First-principles data

When Lu2OSeF2 in R-3m is calculated with optB88-vdW, the calculated bandgap energy is 2.68 eV.
We ran PET-OMat-S (machine-learned potential) on Ru2NiAl3 in P-3m1, #164 (P = 5 GPa) and found that its lowest q = 0 optical phonon frequency ν_opt (minus sign if imaginary) is 189.2 1/cm.
When iron tetranitride in P-1, #2 is calculated with r2SCAN meta-GGA (remark: without LO-TO splitting), the highest Γ-point phonon frequency is 1201 1/cm.
When La4CSeS2 in P2/m, #10 (at the lattice parameters of Y4CSeS2) is calculated with HSE06 hybrid DFT, the density of electronic states g(E) within roughly 0.2 eV on either side of the Fermi level is 0.235 states/eV per atom.
We ran DFT (PBEsol) on NaReCl6 in R-3 and found that its formation energy per atom is -0.94 eV per atom.
We ran DFT (PBEsol) on LaYTl2Te2S2 in P2/m, #10 and found that its formation energy per atom is -1.20 eV per atom.
We ran HISS on MnZnGa in P4/nmm, #129 (remark: doubtful; without LO-TO splitting) and found that its highest Γ-point phonon frequency is 238 1/cm.
We ran r2SCAN meta-GGA on Cd3HgZn2S6 in P3m1 and found that its orientationally averaged effective hole mass (harmonic average) is 0.449 m₀.
When LaCuSnS3 in P2_1/m, #11 ((001) in-plane biaxial strain of +2%, no out-of-plane cell relaxation) is calculated with DFT (PBEsol) (remark: without LO-TO splitting), the highest Γ-point phonon frequency is 278 1/cm.
When InGaN2 in P3m1, #156 (-3% [0001] uniaxial strain) is calculated with HSE06 hybrid DFT, the calculated minimum direct band gap is 1.636 eV, the ΔE vs. the undeformed cell is 10.44 meV atom⁻¹ and the applied uniaxial stress (σ > 0 for tension) is -8.034 GPa. In the lab, In0.5Ga0.5N (alloy, wurtzite, P63mc) shows a band gap of 1.75 eV (film, 295 K, optical absorption).
When Ga4AlN2As3 in R3m, #160 is calculated with r2SCAN meta-GGA, the atomic volume is 17.9 Å^3/atom.
We ran HSE06 hybrid DFT on TaNi5 in Cmmm and found that its lowest q = 0 optical phonon frequency ν_opt (minus sign if imaginary) is 142.1 1/cm.